Calculated properties

| formula | space group | system | experiment | method | remark | result |
|---|---|---|---|---|---|---|
| SrLa3Ti4O12 | Pmm2 | - | - | r²SCAN | - | density of states N(E) averaged over approximately E_F ± 0.4 eV 0.383 states/eV per atom |
| SrBi₂O₄ | C2/m | - | - | MN15-L | - | computed largest gap near E_F 3.181 eV; computed HOMO-LUMO gap 3.181 eV |
| SnGe3 | Cmcm | - | - | r²SCAN | - | cell parameter a 8.357 angstrom; b 11.84 angstrom; c 4.170 angstrom |
| wolframite-type ScTaO4 | P2/c | Ag substituting for Sc, 1 in 4 | - | HLE17 | - | computed largest gap near E_F 2.710 eV; computed HOMO-LUMO gap 0.511 eV |
| TeO3 | R-3c | Zr substituting for Te, 1 in 8 | undoped TeO3 (VF3-type rhombohedral (phase I, beta-TeO3), R-3c): band gap 3.25 eV (powder) | HSE06 | - | computed largest gap near E_F 2.366 eV; computed HOMO-LUMO gap 0.000 eV; total magnetization of the cell 2 Bohr magnetons; highest spin moment of any atom 0.171 Bohr magnetons |
| GaAlS3 | - | neutral Ga-on-Al antisite in a sheet, 20-atom cell | - | r²SCAN | - | computed largest gap near E_F 2.741 eV; computed HOMO-LUMO gap 2.741 eV |
| NbPd₆Zn | P4/mmm | point defect V_Nb[0], relative to the pure elements, supercell of 32 atoms | - | r²SCAN | - | formation energy E_f 3.60 eV |
| NaRhS₂ | P-3m1 | (10-10) face, film 9.3 angstroms in thickness | - | rev-vdW-DF2 | - | E_vac − E_CBM 4.76 eV |
| CaZnP | C2/m | (110) face, film 3.7 angstroms in thickness | - | HSE06 | - | computed VBM–CBM gap 1.14 eV |
| ScTiAl₆ | P4/mmm | point defect V_Ti[0], supercell size: 64 atoms | - | r²SCAN+D3(BJ)-ATM | - | density of states N(E) averaged over approximately E_F ± 0.4 eV 0.353 states/eV per atom |
| WCr₃ | P4/mmm | point defect Bᵢ[0], 32-atom host supercell, W-rich regime | - | r²SCAN | doubtful | formation energy E_f 1.62 eV |
| KPdH | Cmcm | (100) face, film 13.6 angstroms in thickness | - | r²SCAN+SOC | - | ionization potential (IP) 3.16 eV |
| CaAg₂GeSi | I4mm | - | - | GGA-PBEsol | - | density of states N(E) averaged over approximately E_F ± 0.2 eV 0.277 states/eV per atom; G_Hill 38.42 GPa; Young's modulus (Voigt–Reuss–Hill average) 99.97 GPa; C11 135.3 GPa; C12 38.78 GPa; C13 65.89 GPa |
| ScRhPtSn | I-4m2 | (100) face, film 6.3 angstroms in thickness | - | GGA-PBEsol | - | density of states N(E) averaged over approximately E_F ± 0.2 eV 0.621 states/eV per atom |
| Y₃Co₂Al₉ | C2/m | point defect Al_Y[0] (12-fold site), relative to the pure elements, supercell of 28 atoms | - | GGA-PBEsol | doubtful: it relaxed to a cell whose proportions differ from the given one's by over 8% | formation energy E_f 2.58 eV |
| Zr₂VN₂ | C2/m | (110) face, film 12.3 angstroms in thickness | - | GGA-PBEsol | - | specific surface energy 2.84 J/m2 |
| LaIr₂B₂C | I4/mmm | (100) face, film 5.8 angstroms in thickness | - | HSE06 | - | density of states N(E) averaged over approximately E_F ± 0.2 eV 0.268 states/eV per atom |
| Al5B20CN24 | P1 | - | - | MS-PBEl | - | highest spin moment of any atom 0.300 Bohr magnetons |
| Ca₂MnI₆ | - | point defect Br_I in a sheet, 1-in-24 replacement | - | HSEsol | - | ionization potential (IP) 7.11 eV |
| RbKAuP | Amm2 | point defect Ge_P (6-fold site), 1-in-8 replacement | - | r²SCAN | - | total magnetization of the cell 1 Bohr magnetons; highest spin moment of any atom 0.233 Bohr magnetons |
| ordered CaBiO₂I₀.₂₅Br₀.₇₅ | Cm | - | - | GGA-PBEsol | - | hole effective mass m_h* harmonically averaged over directions 1.785 m_e; excess enthalpy over a mechanical mixture of Cmcm CaBiO₂I and Cmcm CaBiO₂Br 2.913 meV/atom |
| LuVO₃ | Pnma | (001) face, film 7.7 angstroms in thickness | - | WC | - | work function 3.28 eV |
| TaPtTe₅ | Cmcm | - | - | rev-vdW-DF2 | - | density of states N(E) averaged over approximately E_F ± 0.4 eV 0.304 states/eV per atom |
| Ir₂Co₃ | I4/mmm | - | - | HSE06 | doubtful: the run may have ended in a false, metastable or unconverged electronic or spin state | density of states N(E) averaged over approximately E_F ± 0.4 eV 0.601 states/eV per atom; spin polarization near the Fermi level -22.34 %; highest spin moment of any atom 2.224 Bohr magnetons |